Cu<sub>3</sub>S<sub>3</sub>TaTe (No. 160), -1% uniaxial strain along [1-100] by PBEsol (remark: doubtful) => mean electron effective mass 1.15 m_e
Mg4CdHgBe2Se8 (Pm) by r2SCAN => mean distance from the Be site to its 4 nearest neighbours 2.384 Å
Co<sub>4</sub>Ir<sub>3</sub> (No. 71) by r2SCAN => density of states within about 0.2 eV of the Fermi level 1.121 states/eV per atom, spin polarisation near the Fermi level -40.51 %, largest spin moment on one atom 2.051 μB
SnTe2 (R-3m) by rev-vdW-DF2 (remark: doubtful: it relaxed to a cell whose proportions differ from the given one's by over 8%) => volume 31 Å³/atom
molybdenum trioxide (MoO<sub>3</sub>) (No. 63) by BEEF-vdW (remark: doubtful: it relaxed to a cell whose proportions differ from the given one's by over 8%) => volume 14 Å³/atom; vs experiment: MoO3 (Pnma): volume = 12.68 Å³/atom (diffraction)
Au<sub>5</sub>Mn (No. 65) by LDA => net magnetic moment 0.7 μB/atom
C<sub>6</sub>H<sub>12</sub>N<sub>2</sub>O<sub>4</sub>Sn (No. 15) by rVV10 => mean distance from the O site to its first shell of neighbours 1.302 Å
CoPt2Cu2 (P-3m1), -2.4% uniaxial strain along [0001] by r2SCAN => volume 13 Å³/atom
K2NiPbO4 (P2/m), spins ferromagnetic by HSE06 => net magnetic moment 0.2 μB/atom
HfNi<sub>3</sub>P<sub>4</sub>PdZr<sub>2</sub> (No. 6) by LDA (remark: doubtful: it includes the strain energy of another functional's geometry) => formation energy -1.1 eV/atom
2H-gallium phosphide, at 6 GPa by GLLB-SC => mean electron effective mass 0.32 m_e; vs experiment: GaP (F-43m): electron mass = 0.25 m_e (n-type, cyclotron mass, B along [100], pulsed-field cyclotron resonance)
CoPd<sub>6</sub>Ta (No. 187), on the lattice of TaNbPd6 by r2SCAN => largest spin moment on one atom 2.370 μB
Cu<sub>5</sub>NiPt<sub>4</sub> (No. 123), on the lattice of Pt4AuCu5 by vdW-DF-C09 => net magnetic moment 0.1 μB/atom
AlPd<sub>5</sub> (No. 123) by PET-OMat-S (machine-learned potential) => formation energy -0.4 eV/atom
Ti2RhAl5 (C2/m) by PBEsol => calculated band gap 0.0 eV
Ca<sub>4</sub>GeO<sub>8</sub>Si (No. 65) by WC => calculated smallest direct gap 4.032 eV